TaTiSi$_4$ [Amm2, #38], +0.5% uniaxial strain parallel to [010] by GGA-PBEsol -> DOS near E$_F$ (about ±0.2 eV) 0.435 states/eV per atom, strain energy E$_s$ 0.205 meV atom⁻¹, σ (uniaxial, tension positive) 0.990 GPa
Sn$_2$Cu$_3$Au$_3$ [Amm2, #38], +4.5% uniaxial strain parallel to [100] by PET-OMat-S (machine-learned potential) -> volume per atom 17.5 Å³ per atom
NbZrTi2O8 [P-4m2] by GGA-PBEsol -> formation enthalpy -3.02 eV atom⁻¹
Ge$_3$Sb$_4$ [P6$_3$/m, #176] by PET-MAD-S 1.6 (machine-learned potential) -> elastic tensor component C$_{44}$ 9.33 GPa, ν$_{VRH}$ 0.354, polycrystalline longitudinal sound velocity 2.890 km/s, polycrystalline transverse sound velocity 1.373 km/s, Debye temperature from elastic constants 141.9 K
GeBi$_4$Te$_7$ [P$\bar{3}$m1, #164], under biaxial strain of +1% in the (0001) plane, other dimensions fixed by rev-vdW-DF2 -> mean nearest-neighbor separation 3.095 Å, minimum distance from Ge to its nearest neighbors 3.041 Å, maximum first-shell Ge–neighbour separation r$_{max}$ 3.041 Å
NiCoBr$_4$, two-dimensional (2D) nanosheet, ε$_{biax}$ = +0.75% in plane by DFT-LDA -> WF 5.76 eV
MgZnO2 [P3m1], +3.6% biaxial strain in the (0001) plane by PBE+D3(BJ) -> ε$_∞$ (isotropic average) 3.893, directionally averaged long-wavelength refractive index 1.973
L12 FePd$_3$ by GGA-PBE -> DOS near E$_F$ (about ±0.2 eV) 0.810 states/eV per atom, spin polarization near E$_F$ -48.33 %, maximum local spin moment 3.254 μ_B; vs experimental value: ordered moment 2.7 μB (Cu3Au type, for Fe)
TiWSe$_4$ [P$\bar{6}$m2, #187] by DFT-LDA -> DOS near E$_F$ (about ±0.2 eV) 0.271 states/eV per atom
Bi$_4$Ba$_8$OH$_2$ [I4/mmm, #139] by MACE-MPA-0 (machine-learned potential) -> bulk modulus 27 GPa
Si$_2$COS [Cc, #9] by WC -> theoretical E$_g$ 2.56 eV
Cu$_2$La [P6/mmm, #191] by PW91 -> volume per atom 21.0 Å³ per atom; vs experimental value: volume 20.81 Å³/atom (diffraction)
Si2CGe [Pmm2] by PBEsol+D3 -> formation enthalpy 0.37 eV atom⁻¹
half-Heusler BiNiSc [F$\bar{4}$3m, #216], under biaxial strain of -1.6% in the (001) plane by GGA-PBEsol -> strain energy E$_s$ 7.045 meV atom⁻¹, average in-plane stress (tensile positive) -3.603 GPa
Hg$_6$S$_5$Se [P$\bar{4}$m2, #115] by rev-vdW-DF2 -> volume per atom 27.0 Å³ per atom
CdCaF$_4$ [Cmmm, #65] by GGA-PBEsol -> volume per atom 15.4 Å³ per atom
ZrMn [Cmmm], on the lattice of NbMn by DFT-LDA -> DOS at E$_F$ 1.166 states/eV per atom, average electron speed at the Fermi level 4.275 10⁵ m/s, maximum local spin moment 0.000 μ_B
ordered Sr$_{0.5}$Ca$_{0.5}$O [P$\bar{6}$m2, #187], uniaxially strained by +2% along [1$\bar{1}$00], zero transverse strain by WC (remark: doubtful) -> m$_e$* 0.78 m0
Al$_2$InP$_2$As [P3m1, #156], +2.25% [1$\bar{1}$00]/[11$\bar{2}$0] shear strain by HSEsol -> theoretical E$_g$ 1.23 eV
L12 Pt$_3$Sc [Pm$\bar{3}$m, #221] by GGA-PBEsol (remark: doubtful: it includes the strain energy of another functional's geometry) -> formation enthalpy -1.05 eV atom⁻¹; vs experimental value: formation enthalpy -380 kJ/mol
Al$_2$PtRh [P4/mmm, #123] by GGA-PBE -> DOS near E$_F$ (about ±0.2 eV) 0.412 states/eV per atom, average electron speed at the Fermi level 6.019 10⁵ m/s, elastic tensor component C$_{11}$ 200.1 GPa, elastic tensor component C$_{12}$ 214.4 GPa, elastic tensor component C$_{13}$ 145.7 GPa, elastic tensor component C$_{33}$ 304.5 GPa
KBaHfNbO6 [F-43m] by HSE -> theoretical E$_g$^dir 3.797 eV
CoFe$_7$ [Pmmm, #47] by GGA-PBEsol (remark: doubtful: it includes the strain energy of another functional's geometry) -> formation enthalpy 0.08 eV atom⁻¹
Ca3BiNbO7 [I4mm], on the lattice of Ca3BiVO7 by GGA-PBE -> mean nearest-neighbor separation 2.084 Å, mean bond length between the Nb site and its 6 nearest neighbours 2.015 Å
Ca$_2$PI [R$\bar{3}$m, #166] by GGA-PBE -> theoretical E$_g$ 1.69 eV
Mo$_2$Ti$_5$C$_3$N$_4$ [Imm2, #44], under biaxial strain of -1.5% in the (100) plane by GGA-PBEsol -> length of lattice vector a 3.036 Å, lattice parameter b 4.188 Å, unit-cell parameter c 20.84 Å, crystallographic density D$_x$ 6.558 g/cc, mean nearest-neighbor separation 2.091 Å, minimum distance from C to its nearest neighbors 2.084 Å
InNbO$_4$ (indium orthoniobate) [Cmmm, #65], under biaxial strain of -1% in the (001) plane by GGA-PBEsol -> m$_h$* (harmonic average over directions) 1.878 m0, strain energy E$_s$ 2.719 meV atom⁻¹, average in-plane stress (tensile positive) -3.231 GPa
Os$_2$TiHfAs$_2$ [Amm2, #38], under biaxial strain of +1% in the (100) plane by PET-OMat-S (machine-learned potential) -> volume per atom 16.0 Å³ per atom
SiSn [P3m1], +2% biaxial strain in the (11-20) plane, other dimensions held by GFN1-xTB (tight binding) -> strain energy E$_s$ 8.203 meV atom⁻¹, average in-plane stress (tensile positive) 2.383 GPa
In$_2$TlP$_3$ [I$\bar{4}$m2, #119] by GGA-PBE (remark: without LO-TO splitting) -> ω$_{max}$(Γ) 301 cm⁻¹
LiTaO3 [R-3c] by SevenNet-0+D3(BJ) (machine-learned potential) -> formation enthalpy -2.78 eV atom⁻¹; vs experimental value: LiTaO3 (hexagonal, R3c): formation enthalpy -1419.2 kJ/mol (298 K)
MgSr$_3$O$_4$ [P4/mmm, #123], keeping the Ca$_3$MgO$_4$ lattice by r²SCAN -> bulk modulus 215 GPa